Computed values

At the r²SCAN+rVV10 level, Bi$_3$AlInCu$_3$ (P2$_1$/c, no. 14) shows a volume of 22.1 Å³ per atom.
At the r2SCAN meta-GGA level, Zn$_2$SrAsP (P2$_1$/c, no. 14) shows a formation energy of -0.82 eV per atom.
According to r²SCAN+rVV10, Bi$_3$PtSr$_3$Fr$_5$ (Pmn2$_1$, no. 31) has a shear modulus of 9 GPa and a Young's modulus of 22 GPa.
At the r2SCAN meta-GGA level, ZrCuBa$_2$N$_3$ (Cmme, no. 67) shows a calculated least direct gap of 0.66 eV.
According to r²SCAN+rVV10, a Bi$_2$B$_6$O$_9$(001) slab (C2, no. 5) has a surface energy of 0.12 J/m².
At the r²SCAN+U level, OsCrO$_4$ (I4$_1$md, no. 109) shows a bulk modulus of 237 GPa.
According to r2SCAN meta-GGA, AuZrMg$_2$ (C2/m, no. 12) has a volume of 20.7 Å³ per atom.
At the r²SCAN+rVV10 level, Pt2O2(SeO3) (Ibam) shows a formation energy of -0.60 eV per atom.
At the r2SCAN meta-GGA level, an AlW$_2$Ti(210) slab (Fm-3m, no. 225) (remark: perhaps lowered by a distortion) shows a surface energy of 1.84 J/m².
According to r²SCAN+DMFT at 600 K with a fixed double counting, Mn$_4$TiHf (R3m, no. 160) (double counting: fixed, bands: r2scan, kelvin: 600) has a magnetic ions' share of the states at the poorer edge of the gap by DMFT, taken as 0 if there is no gap or a wide band sets it of 0.00 %.
According to r2SCAN meta-GGA, AlMgTbLa (F-43m, no. 216) has a volume of 27.1 Å³ per atom.
At the r²SCAN+U level, Fe$_6$GeO$_8$ (R-3, no. 148) shows a volume of 10.8 Å³ per atom.
At the r²SCAN+U level, Ga$_2$Ni$_2$O$_5$ (P222$_1$, no. 17) shows a volume of 9.9 Å³ per atom.
At the derived from DFT (r²SCAN) level, ZnGe(NH3)2(S4)S2 (I212121) (start: r²SCAN) shows a band gap of the r2SCAN run from which G0W0 starts of 3.07 eV.
According to r2SCAN meta-GGA, ScNb3C3 (Pm-3m) has a net magnetic moment of 0.00 μB per atom.
According to r2SCAN meta-GGA, TaRuNa$_2$O$_6$ (P2$_1$/c, no. 14) has a largest atomic moment of 1.35 μB, a magnetisation of 0.00 T and a lead of parallel spins over the best other order of -174 meV per magnetic atom.
According to HSE06 hybrid DFT, AgLa$_2$O$_4$ (I4/mmm, no. 139) has a largest atomic moment of 0.06 μB and a magnetisation of 0.01 T.
According to r²SCAN+rVV10, Cu2SnTaTe5 (P-4) has a formation energy of -0.22 eV per atom.
At the r2SCAN meta-GGA level, a diruthenium phosphide(210) slab (Fm-3m, no. 225) shows a surface energy of 1.89 J/m².
According to r²SCAN+rVV10, AlMn$_3$As$_3$ (C222$_1$, no. 20) has a largest atomic moment of 4.14 μB and a magnetisation of 0.40 T.
At the r2SCAN meta-GGA level, Cr5C2Se (Cmmm) (remark: the magnetic order is undecided) shows a largest atomic moment of 3.67 μB, a magnetisation of 0.76 T and a size of the spin polarisation at Fermi level of 80 %.
According to r²SCAN+rVV10, IrP2O5 (P1) has a formation energy of -1.79 eV per atom.
At the r²SCAN+rVV10 level, Al$_4$As$_2$Se$_3$ (I4$_1$/amd, no. 141) shows a formation energy of -0.80 eV per atom.
According to DFT (PBEsol), beryllium aluminate (Fd-3m, no. 227) (compare: structure) has a volume in PBEsol of 8.17 Å³ per atom and a formation energy in PBEsol of -2.980 eV per atom. In the lab, BeAl2O4 (Pnma) shows a volume of 8.12 Å³/atom (298 K, diffraction). In the lab, BeAl2O4 (chrysoberyl, Pnma) shows a formation enthalpy of -2298.5 kJ/mol (298 K).
According to r2SCAN meta-GGA, In$_2$Pd$_5$Ni (I4mm, no. 107) has a density of 11.00 g/cm³, an energy above competing phases of 43 meV/atom, a cohesive energy of 4.16 eV/atom and a states at Fermi level of 0.32 per eV per atom.
According to PBEsol+DMFT at 600 K, paramagnetic, Li2SnV2O6 (Pnma) (double counting: following, bands: pbesol, kelvin: 600) has a gap of the paramagnet by DMFT of 1.3 eV, a paramagnet's largest lasting local moment along one axis by DMFT of 1.94 μB and a largest instantaneous local moment along one axis by DMFT of 2.14 μB.
At the r²SCAN+rVV10 level, HoGaBr6 (P-1) (remark: 4f levels left out) shows a calculated band gap of 3.34 eV.
At the r2SCAN meta-GGA level, the (0001) surface of Co3MoN4 (R3m) shows a surface energy of 1.62 J/m².
At the r2SCAN meta-GGA level, PdSrF$_6$ (R-3, no. 148) shows a volume of 12.7 Å³ per atom.
According to r²SCAN+rVV10, RhVS3 (R-3) has a net magnetic moment of 0.40 μB per atom.
According to DFT (PBEsol), Mn$_8$Ti$_3$Sc (R3m, no. 160) has a largest atomic moment of 0.52 μB, a magnetisation of 0.27 T, a size of the spin polarisation at Fermi level of 34 % and a lead of parallel spins over the best other order of 6 meV per magnetic atom.
According to r2SCAN meta-GGA, Mn$_4$CrC$_2$ (C2/c, no. 15) has a formation energy of -0.01 eV per atom.